First-principles data

HSE06 gives Ti3TaIn2C2 (P3m1) a calculated band gap E_g of 0.00 eV. r2SCAN predicts that Mn2PdNi6 (C2/m) has a calculated band gap E_g of 0.00 eV. HSE06+D3 gives ScBr₂I (C2/m) (+2.4% biaxial strain in the (001) plane) a calculated band gap E_g of 3.70 eV. HSE06 predicts that BaRh3Sn2 (P6/mmm) (-3% biaxial strain in the (11-20) plane) has a calculated band gap E_g of 0.00 eV. evGW0@r2SCAN predicts that C₃H₆MoN₂O₆ (P2₁/m) (at 1.5 GPa) has a calculated band gap E_g of 5.96 eV. r2SCAN gives Ti₃ZrIn₂C₂ (P3̄m1) a calculated band gap E_g of 0.00 eV. HSE06 gives ZnAuAg₃ (Cm) (Cm order with 56% unlike pairs) a calculated band gap E_g of 0.00 eV. HSEsol predicts that CaMnSb₂ (P4/nmm) has a calculated band gap E_g of 0.00 eV. HSE06 predicts that davemaoite (CaSiO₃) (Pm3̄m) (-0.75% biaxial strain in the (001) plane) has a calculated band gap E_g of 5.93 eV. PBEsol predicts that ferroelectric LiTaO₃ (R3c) (+1% uniaxial strain along [1-100]) has a calculated band gap E_g of 3.65 eV. In experiments on unstrained LiTaO3 (R3c), the band gap is 4.71 eV (UV absorption edge). HSE06 predicts that Hf3C2Sb (P63/mmc) (+1.5% biaxial strain in the (0001) plane) has a calculated band gap E_g of 0.00 eV. vdW-DF-cx gives AuNi₂InSb (P3m1) a calculated band gap E_g of 0.00 eV.